Simulation summary

## Ca3As4 (Pbam)
r2SCAN results
volume: 24.5 Å³ per atom

## Cu2O(SO4) (P-1)
r2SCAN+rVV10 results
volume: 11.6 Å³ per atom
experiment: Cu2O(SO4) (C2/m): volume 11.94 Å³/atom (diffraction)

## Rb2Y2NF5 (P4/mmm)
r2SCAN results
volume: 17.9 Å³ per atom

## HgSe2 (C2/m)
optB86b-vdW results
volume: 28.1 Å³ per atom

## Tl3PbNbO5 (Cm)
r2SCAN+rVV10 results
volume: 17.4 Å³ per atom

## CaI2 (P4_2/m)
r2SCAN results
volume: 59.0 Å³ per atom

## InSbSi2Se6 (R3)
rev-vdW-DF2 results
volume: 25.7 Å³ per atom

## ZrNI (P2_1/c)
r2SCAN+D3 results
volume: 24.4 Å³ per atom

## YScSe3 (Pnma)
r2SCAN+rVV10 results
volume: 22.5 Å³ per atom

## NaMn2CuAs2 (I4_1md)
HSE06 results
volume: 19.9 Å³ per atom

## Ag2NiF6 (I-4)
r2SCAN+U results
volume: 13.8 Å³ per atom

## KTlVO4 (P-3m1), no spin
r2SCAN+U results
volume: 16.2 Å³ per atom

## Ga2GeO5 (Pnnm)
r2SCAN+rVV10 results
volume: 12.2 Å³ per atom

## TlCuCoWO6 (P-1)
r2SCAN+U results
volume: 13.9 Å³ per atom

## LuPt2Si (Pnma)
r2SCAN results
volume: 16.8 Å³ per atom

## Cs2KP (Pmmn)
r2SCAN+rVV10 results
volume: 37.5 Å³ per atom

## USiB (Pnma)
r2SCAN results
volume: 14.9 Å³ per atom

## Cs2Pd (P6_3/mmc)
PBE results
volume: 44.3 Å³ per atom

## LaOs2As2 (I4/mmm)
r2SCAN results
volume: 19.4 Å³ per atom

## TcO(SeO3) (P2_1/m)
r2SCAN+rVV10 results
volume: 12.2 Å³ per atom

## PbThF6 (P-62c)
r2SCAN+rVV10 results
volume: 15.8 Å³ per atom

## TlCaI3 (Pm-3m)
r2SCAN+rVV10 results
volume: 43.9 Å³ per atom

## NaRhS2 (R-3m)
r2SCAN+rVV10 results
volume: 17.3 Å³ per atom

## double perovskite LiLa2TaO6
r2SCAN results
volume: 12.9 Å³ per atom

## marcasite-type RuTe2 (Pnnm)
PBE results
volume: 23.4 Å³ per atom
experiment: volume 22.66 Å³/atom (diffraction)

## LaMgSnBr (P-3m1)
r2SCAN+rVV10 results
volume: 31.8 Å³ per atom

## YSc2S4 (Cmcm)
r2SCAN+rVV10 results
volume: 20.1 Å³ per atom

## Hf2GeO6 (P-1)
r2SCAN results
volume: 11.0 Å³ per atom

## MgZnS2 (R-3m)
HSEsol results
volume: 16.6 Å³ per atom

## TiNb2Os3 (P2/m)
r2SCAN results
volume: 15.6 Å³ per atom

## BiCdO2I (I4mm)
r2SCAN+rVV10 results
volume: 20.4 Å³ per atom

## TaFeP (Pnma)
PBEsol results
volume: 12.3 Å³ per atom